Q: What does HSE06@PBE give for a sheet of InSbSTe₂ (R3m, No. 160) (number of layers: 1)?
A: The calculated bandgap energy is 0.90 eV.

Measurements on MgGeN2 (Pna21) find a band gap of 4.28 eV (film, optical transmittance).
Task: estimate the GGA-PBEsol result for the (112̄0) MgGeN₂ surface (R3m, No. 160) (film thickness 8.0 Å).
Answer: calculated bandgap energy 0.72 eV

Q: What does HSE06 give for SrZrO₂ (R3m, No. 160)?
A: The calculated bandgap energy is 0.88 eV.

Task: estimate the HSE06@PBE result for GaAl₂As₂P (Cm, No. 8).
Answer: calculated bandgap energy 2.12 eV

Task: estimate the GGA-PBE result for a (11-20) film of YGa2 (about 8 Å thick, with Si for the outermost Ga).
Answer: calculated bandgap energy 0.00 eV

Q: What does WC give for the (0001) ScCd₃ surface (P6₃/mmc, No. 194) (film thickness 7.2 Å)?
A: The calculated bandgap energy is 0.00 eV.

Experimentally, bulk OsP2 (Pnnm) has an optical gap of 1.2 eV (ceramic, 298 K, diffuse reflectance).
Q: What does HSE06 give for the (010) marcasite-type OsP₂ surface (film thickness 14.7 Å)?
A: The calculated bandgap energy is 1.24 eV.

Q: What does PBE0@PBE give for LaSi₂TaO₈ (I4̄m2, No. 119)?
A: The calculated bandgap energy is 5.70 eV.